Calculated properties

crystal; space group; case; theory; remark; top optical phonon [cm-1]; lab value
ramsdellite TiO2; Pnma; +1.2% biaxial strain in the (100) plane; DFT-r2SCAN; without LO-TO splitting; 853; unstrained TiO2 (P42/mnm): highest zone-centre phonon = 828 cm⁻¹ (300 K, polarised Raman)
Al₅AsSb₄; R3m; +3% uniaxial deformation along [11̄00], cell otherwise fixed; DFT-r2SCAN; without LO-TO splitting; 351; -
post-perovskite calcium stannate; -; -; DFT-r2SCAN; without LO-TO splitting; 695; -
CGeSi₄; Cm; -; DFT-r2SCAN; without LO-TO splitting; 727; -
TiIr2Al; I4/mmm; -; DFT-PBEsol; without LO-TO splitting; 342; -
C₃Si₂Zr; Imm2; +3% uniaxial deformation along [010], cell otherwise fixed; DFT-r2SCAN; without LO-TO splitting; 771; -
AgGaTiZn; Pmmm; -; PET-OMat-S (machine-learned potential); without LO-TO splitting; 239; -
CoGa₂Nb; P4/mmm; uniaxial strain ε = -2% along [100]; MACE-MPA-0 (machine-learned potential); without LO-TO splitting; 230; -